DFT results

When trigonal InGaP₂ (P3m1) (-2.4% (0001) biaxial strain) is calculated with GGA-PBEsol, the volume is 22 Å³/atom.
When cubic RuCu₂Al (F4̄3m) is calculated with GGA-PBE, the density of states within about 0.2 eV of the Fermi level is 0.389 states/eV per atom, the mean Fermi velocity is 4.931 10⁵ m/s, the Drude plasma energy (mean over directions) is 4.626 eV, the resistivity times mean free path, ρλ (mean over directions) is 13.50 10⁻¹⁶ Ω m², the shear modulus (Hill average) is 54.05 GPa and the Young's modulus (Hill average) is 146.4 GPa.
We ran HSE03 on a free-standing 2D crystal of zinc(II) oxide and found that its electron affinity is 3.1 eV.
We ran GGA-PBEsol on trigonal Nb₆CN₂ (P3̄m1) (-3% (0001) biaxial strain) (remark: doubtful: the average over energy may be far from the value at the Fermi level itself, and can even change the other way) and found that its density of states within about 0.2 eV of the Fermi level is 0.440 states/eV per atom.
We ran PBE+D3(BJ) on rhombohedral Lu₂Zn₁₇ (R3̄m) and found that its density of states within about 0.4 eV of the Fermi level is 0.223 states/eV per atom.
We ran GGA-PBE on hexagonal Mn₅Ga₃ (P6₃/mcm) and found that its density of states within about 0.4 eV of the Fermi level is 0.835 states/eV per atom, its spin polarisation near the Fermi level is -3.03 % and its largest spin moment on one atom is 3.033 μB.
We ran r2SCAN meta-GGA on orthorhombic Pt₂GeSi (Pmn2₁) (remark: doubtful: it includes the strain energy of another functional's geometry) and found that its formation energy is -0.6 eV/atom.
When cuprite-type argentous oxide is calculated with PET-OMAD-S (machine-learned potential), the volume is 17 Å³/atom. In the lab, it shows a volume of 17.50 Å³/atom (diffraction).